We ran PBE+U on AgMnRhO4 (space group Imma) and found that its calculated band gap on the k-point mesh, which may exceed the true gap (0 if below 0.1 eV) is 0.00 eV.
When wurtzite aluminum arsenide (space group P6<sub>3</sub>mc) is calculated with GW (G₀W₀@PBE), the calculated E<sub>g</sub> (direct) is 2.564 eV. As measured, AlAs (F-43m) has a smallest direct gap of 3.1 eV.
When AuScO2 (space group R-3m) is calculated with DFT (PBE), the ⟨d<sub>NN</sub>⟩ is 2.079 Å, the a is 3.271 Å, the c-axis lattice parameter is 18.36 Å and the ⟨d<sub>NN</sub>⟩ (Sc site, 6-fold coordination) is 2.138 Å.
When Cr3Se4 (space group C2/m) (spins alternating (010) planes) is calculated with DFT (PBEsol), the net spin moment is 0.00 Bohr magnetons per atom.
When ZrN (space group P63/mmc) (-1.5% biaxial strain in the (11-20) plane) is calculated with DFT (r2SCAN), the volume per atom is 11.8 A^3/atom. When unstrained ZrN (Fm-3m) is measured, the volume is 11.99 Å³/atom (diffraction).
When a two-dimensional structure of MoSeTe (uniaxial strain of +3% parallel to the shortest primitive vector, no Poisson relaxation) is calculated with Stillinger-Weber (force field), the min. optical phonon freq. at Γ (imag. as negative) is 136.2 1/cm.
We ran SCAN on GePb<sub>3</sub> (space group P-4m2) (at 3 GPa) and found that its density of states within about 0.2 eV of the Fermi energy is 0.231 states/eV per atom.
We ran DFT (r2SCAN) on NiAs-type manganese(II) selenide (space group P6<sub>3</sub>/mmc) (+3% equibiaxial strain in (0001)) and found that its maximum spin magnetic moment on a single atom is 4.319 μ_B.
When ordered Sc<sub>0.75</sub>Al<sub>0.25</sub>N (space group Pmmm) is calculated with r2SCAN+rVV10, the ΔH<sub>f</sub> is -1.99 eV atom⁻¹.
We ran DFT (PBE) on Au<sub>3</sub>Cu (space group Pm-3m) and found that its min. optical phonon freq. at Γ (imag. as negative) is 77.96 1/cm.
When Ge5SnN8 (space group Pm) (-0.5% biaxial strain in the (100) plane) is calculated with PET-OMat-S (machine-learned potential), the ΔE vs. the undeformed cell is 0.572 meV atom⁻¹ and the mean in-plane stress (negative in compression) is -1.390 GPa.
We ran LDA (VWN) on FePdCo<sub>2</sub> (space group P4/mmm) (remark: doubtful) and found that its avg. Fermi velocity v<sub>F</sub> is 3.085 10⁵ m/s.
When SnSi<sub>5</sub>C<sub>4</sub>Ge<sub>2</sub> (space group P3m1) is calculated with GFN1-xTB (tight binding), the min. optical phonon freq. at Γ (imag. as negative) is 38.71 1/cm.
We ran hybrid DFT (HSE06) on copper gallium telluride (CuGaTe<sub>2</sub>) (space group P4/mmm) and found that its calculated electronic band gap is 0.00 eV. In experiments on CuGaTe2 (chalcopyrite, I-42d), the band gap is 1.2 eV (300 K).
When rutile-type zirconium dioxide is calculated with SCAN (remark: doubtful: it includes the strain energy of another functional's geometry), the ΔH<sub>f</sub> is -3.78 eV atom⁻¹. Measurements on ZrO2 (monoclinic, P21/c) find a formation enthalpy of -1094.3 kJ/mol (298 K).
When Ga<sub>6</sub>As<sub>2</sub>PSb<sub>3</sub> (space group P31m) is calculated with DFT (r2SCAN), the volume per atom is 25.3 A^3/atom.